Simulation summary

With LDA, we obtain for AlB7N8 (space group Pmm2) an E_form of -1.30 eV per atom. With PBE+D3(BJ), we obtain for BrClN2Ti2 (space group Pmm2) (remark: doubtful) a direction-averaged optical dielectric constant of 10.05 and a zero-frequency electronic refractive index (directional average) of 3.171. Calculations on MgO5Zn4 (space group Cm) (-2.4% biaxial strain in the (100) plane) with rigid-ion Morse (force field) yield a strain energy E_s of 7.245 meV per atom and a half-trace of the in-plane stress tensor (compression negative) of -4.080 GPa. With PBE+D3(BJ), we obtain for B7InN8 (space group Imm2) a crystal density of 3.106 g/cm³, a mean NN distance of 1.503 Å, a lattice parameter a of 2.621 Å, a unit-cell parameter b of 26.09 Å, a c-axis lattice parameter of 4.730 Å and a ⟨d_NN⟩ (In site, 3-fold coordination) of 1.786 Å. Calculations on Pt5Y (space group P6/mmm) with PBEsol yield a V/N of 17.7 Å3/atom. With PET-OMAD-S+D3(BJ) (machine-learned potential), we obtain for In4SSeTe2 (space group Cm) a lowest ω_opt(Γ) (< 0 if imaginary) of 28.11 cm-1. With PET-OMat-S (machine-learned potential), we obtain for VMoN2 (space group P-6m2) an E_form of -0.85 eV per atom. In experiments on VN (Fm-3m), the Debye temperature is 527 K (NaCl type, 298 K, diffraction, X-ray Debye-Waller factors). In experiments on VN (Fm-3m), the Poisson's ratio is 0.256 (film, VRH average of measured elastic constants). In experiments on VN (cubic, Fm-3m), the C44 is 132 GPa (epitaxial single-crystal film on MgO(001), 2.6 um thick, SAW velocity directional variation). With PBE, we obtain for rock-salt VN (space group Fm-3m) a single-crystal elastic constant C44 of 129.7 GPa, a Voigt-Reuss-Hill Poisson ratio ν_VRH of 0.280, a longitudinal wave velocity of the polycrystalline aggregate of 9.292 km/s, a shear sound speed (polycrystalline) of 5.134 km/s and an elastic Debye temperature θ_D of 826.7 K.